Computed values

orthorhombic Li2MgGeO4 (lithium magnesium germanate) (space group Pmn2_1); DFT-r2SCAN; magnetic moment 0.00 Bohr magnetons per atom
orthorhombic Ge4Sc2Zr3(100) slab (space group Pnma); DFT-r2SCAN (remark: perhaps lowered by a distortion); surface energy σ 1.54 J/m2
triclinic Hf27LaN54Zr26 (space group P-1); DFT-r2SCAN; crystallographic density D_x 10.42 g/cm3; formation energy with respect to competing phases 59 meV per atom; cohesive energy E_c 7.30 eV/atom; N(E_F) 0.31 per eV per atom
BiGa2Se4 (space group P4/nnc); r2SCAN+rVV10; atomic volume 26.9 A^3/atom
orthorhombic K2O2 (potassium peroxide) (space group Cmce); DFT-r2SCAN; formation energy from the elements -1.19 eV/atom; vs experimental value: formation enthalpy -1.2847 eV/atom (orthorhombic, 298 K)
monoclinic AlLa2Pd2(101) slab (space group C2/c); DFT-r2SCAN; work function φ 3.18 eV
ErZn12 (space group I4/mmm); OFR2; atomic volume 14.6 A^3/atom; vs experimental value: volume 15.65 Å³/atom (diffraction)
orthorhombic Ga3Pd5 (space group Pbam); DFT-r2SCAN; formation energy from the elements -0.63 eV/atom